Computed values

tetracyanoethylene (C6N4) (P2_1/c, monoclinic), under 2 GPa pressure by r²SCAN+rVV10 => calculated band gap 2.20 eV
gupeiite (triiron silicide), FM by RPA@PBEsol (remark: doubtful: it includes the strain energy of another functional's geometry) => energy of formation -0.22 eV per atom [measured: Fe3Si (Fm-3m): formation enthalpy -81 kJ/mol]
AlScLu2O6 (C2/m, monoclinic), under uniaxial strain of -3% in the [010] direction by r²SCAN+D3(BJ)-ATM => mean electron mass 0.66 electron masses
YCu2P2Te2O4 (I4/mmm) by r²SCAN+D3(BJ) => energy of formation -1.22 eV per atom
Li3Ge (Fm-3m, cubic) by GAM => density of states within about 0.2 eV of the Fermi level 0.319 states/eV per atom, mean Fermi velocity 8.150 10⁵ m/s
Bi8Al3Ga5 (R3m, rhombohedral) by LAK (remark: doubtful: it includes the strain energy of another functional's geometry) => energy of formation 0.01 eV per atom
GaNiSe2 (P-4m2, tetragonal) by PET-OMat-S (machine-learned potential) => lowest optical phonon at the zone centre (negative if imaginary) 70.29 cm⁻¹
trisodium phosphate (Na3PO4) (Pnma, orthorhombic) by GGA-PBEsol => volume 13.9 Å³ per atom
MgGeAs2 (I-42d), -1.2% biaxial strain in the (100) plane by SevenNet-l3i5+D3(BJ) (machine-learned potential) => volume 24.4 Å³ per atom
AuAgBr5 (C2/m) by GGA-PBEsol (remark: doubtful: the cells may differ in a second way, such as a distortion that only some of them made, so their differences needn't come from the stated change) => density of states within about 0.2 eV of the Fermi level 0.344 states/eV per atom
Ag2CaSrO4 (C2/m, monoclinic) by r²SCAN => hole mass (harmonic mean over directions) 0.817 m_e, energy relative to the P-1 order 17.65 meV/atom
Hg5S2Te3 (I-4m2, tetragonal) by GGA-PBEsol => bulk modulus 48 GPa
AgGa2PSe2 (I-4m2) by r²SCAN => volume 23.3 Å³ per atom
OsO2F4 (P61) by HSE06+D3(BJ) (remark: without LO-TO splitting) => top optical phonon 1073 cm⁻¹
AgMgRbTe2 (Cmme, orthorhombic) by GGA-PBEsol => volume 33.1 Å³ per atom
Pd4Os3 (C2/m, monoclinic) by PET-OMat-S (machine-learned potential) => energy of formation 0.18 eV per atom
Sr2Cr2O5 (Pmmm) by PET-OMat-S (machine-learned potential) => shear modulus (Hill average) 68.43 GPa, Young's modulus (Hill average) 172.3 GPa, Poisson's ratio (Hill average) 0.259, longitudinal speed of sound in a polycrystal 6.531 km/s, transverse speed of sound in a polycrystal 3.725 km/s, elastic Debye temperature 518.4 K
KAt (P63/mmc) by HSE06+BSE => binding energy of the lowest direct exciton 0.779 eV, energy of the lowest bright exciton 3.134 eV, refractive index at 589 nm with excitons 1.972
VMo3S8 (P-6m2, hexagonal), (0001) in-plane biaxial strain of -1.5% by MS-B86bl => density of states within about 0.4 eV of the Fermi level 0.103 states/eV per atom, spin polarisation near the Fermi level -36.50 %, largest spin moment on one atom 0.938 μB
AuPd2V (R-3m, rhombohedral) by r²SCAN => density of states within about 0.2 eV of the Fermi level 0.863 states/eV per atom, mean Fermi velocity 4.276 10⁵ m/s
C15H15N3O2 (P-1, triclinic), under 1 GPa pressure by rVV10 => longest distance from H to its first shell of neighbours 1.101 Å, change in volume -5.968 %
CoNi2Ge (P4/mmm) by SevenNet-l3i5 (machine-learned potential) => bulk modulus 193 GPa
VTl2SiO5 (P4/nmm, tetragonal) by PBE+U => lattice constant a 6.592 Å, lattice constant c 6.324 Å
FeKO3 (R-3, rhombohedral) by r²SCAN => largest spin moment on one atom 2.512 μB